Computed values

DFT-r2SCAN run on Cu₃SiO₃ in P1, #1 finished: volume = 12.9 Å³/atom
DFT-r2SCAN run on Li₂Y₂FeS₅ in P3m1, #156 finished: volume = 20.3 Å³/atom
DFT-r2SCAN run on La₁₂CoNiSb₁₀Te₂ in Pmm2, #25 finished: volume = 32.7 Å³/atom
SCAN run on MgB₄ in Pnma, #62 finished: volume = 8.8 Å³/atom [experiment: volume 9.04 Å³/atom (diffraction)]